## Ca3Zn2CdS3Se3 (No. 157)
DFT-r2SCAN results
theoretical band gap: 2.0 eV

## ZrSnS2Se2, sheet, -3% biaxial strain in its plane
DFT-PBE results
strain energy E_s: 18.37 meV atom⁻¹
average in-plane stress σ_2D (+ tensile, − compressive): -2.498 N/m

## B3 ZnO, (111) biaxial strain, ε_∥ = -1.5%, ε_⊥ = 0
DFT-PBE results
theoretical minimum direct band gap: 0.739 eV
experimental value: unstrained ZnO (zinc blende, F-43m): band gap = 3.27 eV

## CuBr, 2D form
DFT (LDA) results
lowest zone-centre optic mode frequency (negative when imaginary): 60.60 cm-1

## Ni7Ge2Si2 (No. 156), P = 8 GPa
DFT-r2SCAN results
mean density of states in a window of roughly ±0.4 eV centred on E_F: 0.471 states/eV per atom

## MgInAlO4 (R3m), +2.4% uniaxial strain along [0001]
DFT-PBEsol results
length of lattice vector a: 3.263 Å
cell length c: 25.77 Å
theoretical density: 4.824 g/cm³
⟨d_NN⟩: 1.959 Å
shortest O–X distance (X in the first shell): 1.884 Å
d_max from O to its first coordination shell: 2.188 Å

## CuGeAl2Se5 (P3m1)
rev-vdW-DF2 results
mean atomic volume: 21 A^3/atom

## cubic BAs (No. 216), +2.25% shear deformation between [001] and [110]
GFN1-xTB (tight binding) results
strain energy E_s: 3.179 meV atom⁻¹
stress in shear: 3.460 GPa

## PtCu2 (Immm)
DFT (LDA) results
mean density of states in a window of roughly ±0.2 eV centred on E_F: 0.400 states/eV per atom
average band velocity magnitude at E_F: 6.611 10⁵ m/s

## SrCdP (No. 187)
PET-OMat-S (machine-learned potential) results
remark: without LO-TO splitting
highest Γ-point phonon frequency: 235 cm-1

## BiTeCl, 2D form, +1.6% uniaxial strain along the shortest lattice vector
HSE06+D3(BJ) results
theoretical band gap: 2.4 eV

## RuNi3GeSi3 (No. 6)
DFT-r2SCAN results
mean density of states in a window of roughly ±0.2 eV centred on E_F: 0.217 states/eV per atom

## Al (Fm-3m), -2% uniaxial strain along [111]
DFT-PBE results
mean density of states in a window of roughly ±0.2 eV centred on E_F: 0.392 states/eV per atom
average band velocity magnitude at E_F: 14.85 10⁵ m/s
strain energy E_s: 1.717 meV atom⁻¹
applied uniaxial stress (σ > 0 for tension): -2.089 GPa

## K2Se3 (No. 62)
DFT-PBEsol results
mean atomic volume: 29 A^3/atom
experimental value: K2Se3 (Cmc21): volume = 30.89 Å³/atom (diffraction)

## TaNb2Bi3 (Cm)
PET-OMat-S+D3(BJ) (machine-learned potential) results
lowest zone-centre optic mode frequency (negative when imaginary): 48.44 cm-1

## InGa3Se2S2 (No. 156), +3.6% (10-10) biaxial strain
PBE+D3(BJ) results
orientationally averaged effective hole mass (harmonic average): 0.332 m_0
strain energy E_s: 10.86 meV atom⁻¹
average in-plane normal stress (+ tensile, − compressive): 1.928 GPa

## Mg3ZnO4 (No. 44)
MACE-MPA-0 (machine-learned potential) results
formation enthalpy: -2.5 eV atom⁻¹

## MoWS2Se2 (No. 187)
PBE+D3(BJ) results
theoretical density: 7.521 g/cm³
⟨d_NN⟩: 2.469 Å
length of lattice vector a: 3.213 Å
cell length c: 12.40 Å
mean distance between the molybdenum site and the 6 closest atoms: 2.414 Å

## CuGaBSe4 (I-4)
MACE-MPA-0 (machine-learned potential) results
lowest zone-centre optic mode frequency (negative when imaginary): 76.28 cm-1

## MnInGaO4 (No. 160)
SevenNet-l3i5 (machine-learned potential) results
remark: not the ground state; without LO-TO splitting
highest Γ-point phonon frequency: 573 cm-1

## GeSiO4 (No. 4), -0.5% (001) biaxial strain
DFT-PBEsol results
lowest zone-centre optic mode frequency (negative when imaginary): 63.34 cm-1

## Na3LiCl4 (No. 215)
DFT-r2SCAN results
remark: doubtful
orientationally averaged effective hole mass (harmonic average): 2.342 m_0

## LaYSc2O6 (No. 155)
DFT-PBEsol results
mean atomic volume: 13 A^3/atom

## FeAlNP (No. 156), in the FeAlNAs lattice
DFT (LDA) results
mean density of states in a window of roughly ±0.2 eV centred on E_F: 0.799 states/eV per atom
average band velocity magnitude at E_F: 2.482 10⁵ m/s
spin polarization P close to the Fermi level: -39.98 %
maximum local spin moment: 3.028 μB